{"compound": "MgCoIrSn", "space_group": "F-43m", "method": "MACE-MPA-0 (machine-learned potential)", "volume [Å³ per atom]": 15.4}
{"compound": "Zr₂Ti₂B₃", "space_group": "#12", "method": "r²SCAN", "volume [Å³ per atom]": 15.0}
{"compound": "TiMnFePt", "space_group": "#47", "system": "-1.2% uniaxial strain parallel to [001]", "method": "r²SCAN", "remark": "doubtful", "volume [Å³ per atom]": 14.1}
{"compound": "MnNi₆Hg", "space_group": "#123", "method": "r²SCAN", "volume [Å³ per atom]": 12.1}
{"compound": "NbAu₄", "space_group": "#166", "method": "PET-OMat-S (machine-learned potential)", "volume [Å³ per atom]": 18.0}
{"compound": "C₁₆H₄Br₄N₄", "space_group": "#2", "system": "+1.2% (100) biaxial strain", "method": "rVV10", "volume [Å³ per atom]": 13.5}
{"compound": "Hf₃NbRh₁₂", "space_group": "#229", "system": "pressure: 8 GPa", "method": "r²SCAN", "volume [Å³ per atom]": 14.4}
{"compound": "8H-SiC", "space_group": "P63mc", "method": "DFT-LDA", "volume [Å³ per atom]": 10.2, "experiment": "volume = 10.34 Å³/atom (8-layer polytype, diffraction)"}